Simulation summary

Q: What does r²SCAN+rVV10 give for BaAg3Bi2 intermetallic (space group No. 12)?
A: The cell volume per atom is 27.2 Å³/atom.

Task: estimate the r²SCAN result for Rh2IrS6 (rhodium iridium sulfide) (space group No. 12).
Answer: cell volume per atom 16.4 Å³/atom

Q: What does r²SCAN give for Cs3TiF8 (cesium titanium fluoride) (space group No. 63)?
A: The cell volume per atom is 21.5 Å³/atom.

Q: What does r²SCAN give for Y6Ru5Cu intermetallic (space group No. 71)?
A: The cell volume per atom is 19.7 Å³/atom.

Task: estimate the r²SCAN result for LaInWO6 (lanthanum indium tungsten oxide) (space group No. 163).
Answer: cell volume per atom 14.3 Å³/atom

Q: What does r²SCAN+U give for MnHfO3 (space group R-3)?
A: The cell volume per atom is 12.2 Å³/atom.

Q: What does r²SCAN give for Ba3LaIrO6 (space group R-3c)?
A: The cell volume per atom is 16.8 Å³/atom.

Q: What does r²SCAN+rVV10 give for CeAu2Br6 (cerium gold bromide) (space group No. 15)?
A: The cell volume per atom is 31.6 Å³/atom.

Q: What does r²SCAN give for Ca3La2Ir3O14 (calcium lanthanum iridium oxide) (space group No. 12)?
A: The cell volume per atom is 13.2 Å³/atom.

Experimentally, C7H7N5O2S (P-1) has a volume of 10.99 Å³/atom (296 K, diffraction).
Q: What does r²SCAN+rVV10 give for C7H7N5O2S (space group No. 2)?
A: The cell volume per atom is 10.2 Å³/atom.

Task: estimate the r²SCAN+rVV10 result for La3IrSb (lanthanum iridium antimonide) (space group No. 62).
Answer: cell volume per atom 30.4 Å³/atom

As measured, Tl6SeI4 (P4/mnc) has a volume of 37.04 Å³/atom (diffraction).
Q: What does r²SCAN+rVV10 give for Tl6SeI4 (space group No. 128)?
A: The cell volume per atom is 36.7 Å³/atom.